DFT results

RPBE gives AlLuO<sub>3</sub> (space group P-3m1) (remark: doubtful: it includes the strain energy of another functional's geometry) a formation enthalpy of -2.69 eV/atom.
In the lab, O2Ta (I41/a) shows a volume of 11.31 Å³/atom (diffraction). PBE+D3(BJ) gives O<sub>2</sub>Ta (space group R-3m) a cell volume per atom of 12.4 Å^3/atom.
Measurements on O2Ti (TiO2(B)) find a band gap of 3.0 eV (n-type). DFT-HSE06 gives O<sub>2</sub>Ti (space group P4<sub>2</sub>/nmc) (at the lattice parameters of HfO<sub>2</sub>) a calculated energy band gap of 3.22 eV.
DFT (LDA) predicts that TiMoS4 (space group P-6m2) (+1.5% uniaxial strain along [1-100]) (remark: doubtful: the average over energy may be far from the value at the Fermi level itself, and can even change the other way) has a near-Fermi-level density of states (DOS, window half-width ≈ 0.2 eV) of 0.236 states/eV per atom.
HSE06@PBE gives Al<sub>4</sub>MgO<sub>8</sub>Zn (space group F-43m) (+1.5% biaxial (111) strain at constant perpendicular cell length) a calculated energy band gap of 6.02 eV.
DFT-PBE predicts that In3Al2GaO9 (space group P-3m1) (remark: doubtful) has a near-Fermi-level density of states (DOS, window half-width ≈ 0.4 eV) of 0.218 states/eV per atom.
In experiments on unstrained NbP (non-centrosymmetric tetragonal, I41md), the band gap is 0 eV (metallic, no gap). HSEsol+SOC predicts that NbP (space group I4<sub>1</sub>md) (+0.5% isotropic strain within the (001) plane) has a calculated energy band gap of 0.00 eV.
In experiments on unstrained ScPb2NbO6 (alloy, Pm-3m), the band gap is 3.2 eV (optical absorption edge). DFT (LDA) gives ScPb2NbO6 (space group Amm2) (-1% biaxial strain in the (100) plane) a calculated E<sub>g</sub>^dir of 2.768 eV.
PBE0@PBE gives SnGeSi10 (space group Cm) (+2.25% shear strain between [001] and [010]) a calculated E<sub>g</sub>^dir of 1.665 eV.
GFN1-xTB (tight binding) gives Mo<sub>2</sub>S<sub>7</sub>SeW<sub>2</sub> (space group Cm) a cell volume per atom of 17.5 Å^3/atom.
DFT-PBEsol gives GeHfO<sub>3</sub> (space group Amm2) a cell volume per atom of 13.6 Å^3/atom.
DFT (LDA) gives ordered Li<sub>0.5</sub>Na<sub>1.5</sub>O (space group R-3m) a cell volume per atom of 17.2 Å^3/atom.
MACE-MPA-0 (machine-learned potential) gives Ti3W3Al2C4 (space group P3m1) an elastic tensor component C<sub>44</sub> of 148.9 GPa, a Poisson's ratio (Hill) of 0.266, a speed of sound (longitudinal, polycrystalline) of 6.764 km s⁻¹, a v<sub>t</sub> (polycrystal) of 3.822 km s⁻¹ and a θ<sub>D</sub> from the mean sound velocity of 548.0 K.
MACE-MPA-0 (machine-learned potential) predicts that InB2AlN4 (space group P-4m2) has a formation enthalpy of -0.51 eV/atom.
LAK predicts that Ca2GaSb (space group Amm2) has a formation enthalpy of -0.70 eV/atom.
In experiments on TaC (fcc, Fm-3m) at ambient pressure, the density is 14.5 g/cm³. DFT-r2SCAN gives TaC (space group P63/mmc) (at 10 GPa) a lattice parameter a of 3.066 Å, a lattice parameter c of 5.296 Å, a calculated density of 14.86 g/cm³, a mean nearest-neighbour (NN) spacing of 2.211 Å and a mean distance d<sub>avg</sub> of the 6 nearest atoms from the Ta site of 2.211 Å.